Computed values

AgInSeS (space group I212121, #24), (010) biaxial strain, ε = +1%
functional: GGA-PBE
energy relative to the unstrained cell: 0.653 meV/atom
mean in-plane stress, positive in tension: 0.401 GPa

Zr5CuPb3 (space group P63/mcm, #193), under 2 GPa
functional: GGA-PBE
density of states within about 0.4 eV of the Fermi level: 0.770 states/eV per atom

Co4CrSbO8 (space group C2/m, #12)
functional: PBE+U
volume: 11.4 Å³ per atom

HfNb3C4 (space group P-43m, #215)
functional: PET-OMAD-S (machine-learned potential)
longitudinal speed of sound in a polycrystal: 6.046 km/s
transverse speed of sound in a polycrystal: 2.785 km/s
elastic Debye temperature: 385.3 K

AgBiV4O12 (space group P-1, #2)
functional: PET-OMAD-S (machine-learned potential)
remark: without LO-TO splitting
top optical phonon: 961 cm⁻¹

MnAu (space group Pm-3m), on the lattice of MnZn
functional: SCAN
net moment: 0.00 μB per atom

ordered GaP0.5As0.5 (space group Pmn21, #31), (001) biaxial strain, ε = +2%
functional: GGA-PBEsol
mean electron mass: 0.06 electron masses

TaSnS3Se, 2D slab, biaxially strained in plane by +4%
functional: GGA-PBE
density of states within about 0.2 eV of the Fermi level: 0.329 states/eV per atom

CuCrSnS4 (space group Imma, #74), +1.5% [100]/[001] shear strain
functional: GGA-PBEsol
mean distance to the nearest neighbour: 2.330 Å
shortest distance from Cr to its first shell of neighbours: 2.366 Å
longest distance from Cr to its first shell of neighbours: 2.411 Å

Hf3Zr3N4O6 (space group Cm, #8), under uniaxial strain of +2% in the [010] direction
functional: GGA-PBE
remark: doubtful
hole mass (harmonic mean over directions): 1.663 m_e

HfZr3TiN5 (space group Cm)
functional: GGA-PBEsol
energy of formation: -1.94 eV per atom

rhombohedral BTO, +3% equibiaxial strain in (0001), other strain components zero
functional: rigid-ion Morse (force field)
remark: doubtful
energy relative to the unstrained cell: 27.23 meV/atom
mean in-plane stress, positive in tension: 10.56 GPa

tetragonal dimolybdenum nitride, +2% uniaxial deformation along [001], cell otherwise fixed
functional: DFT-LDA
mean distance to the nearest neighbour: 2.082 Å
shortest distance from N to its first shell of neighbours: 2.082 Å
longest distance from N to its first shell of neighbours: 2.096 Å

CuAu-type MgIn, (110) biaxial strain, ε = +1%
functional: GGA-PBE
volume: 23.9 Å³ per atom
experimental value: unstrained MgIn (P4/mmm): volume 23.03 Å³/atom (diffraction)

Ta5MoN6 (space group P-6m2)
functional: PET-OMat-S (machine-learned potential)
energy of formation: -1.05 eV per atom

Mn2CuAuIn8 (space group P422, #89)
functional: GGA-PBEsol
density of states within about 0.4 eV of the Fermi level: 0.541 states/eV per atom
spin polarisation near the Fermi level: 1.71 %
largest spin moment on one atom: 3.238 μB

Au2Ge (space group P63/mmc, #194)
functional: PET-OMat-S (machine-learned potential)
energy of formation: 0.07 eV per atom

Ca2ScVO6 (space group P21/c, #14)
functional: CHGNet 0.3.0 (machine-learned potential)
volume: 11.9 Å³ per atom

Hf5CN4 (space group R-3m), -1.5% uniaxial strain along [1-100]
functional: GGA-PBE
volume: 11.8 Å³ per atom

Au5CuSn6 (space group P-3m1, #164)
functional: PBE+D3(BJ)
remark: doubtful: it includes the strain energy of another functional's geometry
energy of formation: -0.16 eV per atom

ZrSn2PtTe8 (space group C2/m, #12)
functional: rSCAN
remark: doubtful: it includes the strain energy of another functional's geometry
energy of formation: -0.37 eV per atom

wurtzite GaAs (space group P63mc)
functional: mBJ
calculated band gap: 1.45 eV
experimental value: GaAs (F-43m): band gap 1.43 eV (bulk)

stannite Cu2ZnGeTe4
functional: DFT-LDA
volume: 26.3 Å³ per atom

PdMnSi (space group P-62m, #189)
functional: GGA-PBE
net moment: 0.85 μB per atom